{"compound": "La2C2O", "system": "film, in (010) orientation,, roughly 9 angstroms thick, using the ordered phase's crystallographic axes, outermost carbon atoms replaced by nitrogen", "method": "r2SCAN", "calculated band gap [eV]": 0.00}
{"compound": "RbSr2TaO5", "space_group": "Immm", "method": "r2SCAN+rVV10", "calculated band gap [eV]": 3.92}
{"compound": "BaAgBiS3(100) slab", "space_group": "P21/m", "system": "film 8.2 angstroms in thickness", "method": "GW (G0W0 from r2SCAN)", "calculated band gap [eV]": 1.55}
{"compound": "HfCuGe2(100) slab", "space_group": "P4/nmm", "system": "film 3.8 angstroms in thickness", "method": "r2SCAN+SOC", "calculated band gap [eV]": 0.00, "experiment": "bulk HfCuGe2 (P4/nmm): band gap 0 eV (a metal, no gap)"}
{"compound": "LaAt3", "space_group": "Cmcm", "method": "HSE06+D3(BJ)", "calculated band gap [eV]": 2.21}
{"compound": "TiSiO4", "space_group": "P21/c", "system": "(001) surface, 9.5 Å film", "method": "LAK", "calculated band gap [eV]": 2.60}
{"compound": "Ir3Co", "space_group": "I4/mmm", "system": "(100) surface, 7.5 Å film", "method": "HSE06", "calculated band gap [eV]": 0.00}
{"compound": "Ti3V2C5", "system": "film, in (010) orientation,, approximately 8 Å thick, with Zr on the outermost Ti sites", "method": "HSE06", "calculated band gap [eV]": 0.00}
{"compound": "PtV2Te6", "space_group": "C2/m", "method": "HISS", "calculated band gap [eV]": 0.00}
{"compound": "TiWN2", "space_group": "P3m1", "system": "(11-20) surface, 6.1 Å film", "method": "HSE06", "calculated band gap [eV]": 0.00}
{"compound": "2H-tungsten disulfide", "space_group": "P63/mmc", "system": "isolated sheet, 3 layers thick", "method": "rev-vdW-DF2", "calculated band gap [eV]": 1.21, "experiment": "WS2 (P63/mmc): optical gap 1.98 eV (nanostructure, 1 layer, room-temperature photoluminescence)"}
{"compound": "Hf6CoPd2(010) slab", "space_group": "Amm2", "system": "film 20.6 angstroms in thickness", "method": "HSE06", "calculated band gap [eV]": 0.00}